Calculated properties

T′-CuPr2O4 (space group I4/mmm, no. 139), +2.4% biaxial strain parallel to (001) by DFT-PBE → volume 14 Å³ per atom [experiment: unstrained CuPr2O4 (I4/mmm): volume = 13.69 Å³/atom (diffraction)]
MoTe2, sheet by DFT (LDA) → work function 4.7 eV
alpha-NaOH (space group Cmcm, no. 63) by DFT-PBEsol → density 2.112 g/cm³, mean distance to the nearest neighbour 1.427 Å, lattice constant a 3.416 Å, lattice constant b 10.89 Å, lattice constant c 3.379 Å, shortest distance from Na to another atom 2.314 Å [experiment: density = 2.03 g/cm³, a = 3.404 Å (alpha, orthorhombic, 300 K, Cmcm setting, synchrotron powder X-ray diffraction, on the paper's own axes)]
TaPt2Si (space group Pmc2_1, no. 26), +1.5% [001] uniaxial strain by PET-OMAD-S (machine-learned potential) → volume 15 Å³ per atom
Ta2WMoC4 (space group Amm2) by PET-OMat-S (machine-learned potential) (remark: without LO-TO splitting) → top optical phonon 659 cm⁻¹
IrNi (space group P4/mmm), on the lattice of CoNi by DFT-PBEsol → shear modulus (Hill average) 253.8 GPa, Young's modulus (Hill average) 676.0 GPa, elastic constant C11 1201 GPa, elastic constant C12 437.8 GPa, elastic constant C13 521.9 GPa, elastic constant C33 769.1 GPa
cubic AlLaO3 (space group Pm-3m, no. 221), +1% biaxial strain parallel to (001) by GW (G₀W₀@PBE) → computed band gap 4.4 eV [experiment: unstrained AlLaO3 (amorphous): band gap = 5.6 eV]
delta-TaN (space group Fm-3m, no. 225) by LDA (VWN) → density of states within about 0.2 eV of the Fermi level 0.424 states/eV per atom
TiBr3, 2D slab, -1.5% in-plane biaxial strain by DFT-PBEsol → largest spin moment on one atom 0.731 μB, energy relative to the unstrained cell 3.155 meV/atom, mean in-plane stress, positive in tension -0.631 N/m
PdPtGeSi (space group P2_1/m, no. 11), -1% biaxial strain parallel to (100) by DFT-PBEsol → density of states within about 0.2 eV of the Fermi level 0.252 states/eV per atom, energy relative to the unstrained cell 2.232 meV/atom, mean in-plane stress, positive in tension -2.305 GPa
TiHfSrBaO6 (space group Pmmm, no. 47) by DFT-PBE → volume 14 Å³ per atom
SnSiTe (space group P4/nmm), +2.4% biaxial strain in the (001) plane, other dimensions held by DFT-PBEsol → computed band gap 0.0 eV
MoTiS2Se2 (space group P3m1, no. 156) by DFT (LDA) → energy of formation -1.1 eV per atom
GaAl4N5 (space group R3m, no. 160), +1.6% biaxial strain parallel to (0001) by DFT-PBEsol → mean electron mass 0.38 electron masses
Ga3In5Se5S3 (space group Pm, no. 6) by r2SCAN+D3(BJ) → hole mass (harmonic mean over directions) 0.311 m_e
PdWGe (space group P4/nmm, no. 129) by DFT-r2SCAN → density 12.49 g/cm³, mean distance to the nearest neighbour 2.598 Å, lattice constant a 3.807 Å, lattice constant c 6.654 Å, mean distance from the W site to its 12 nearest neighbours 2.763 Å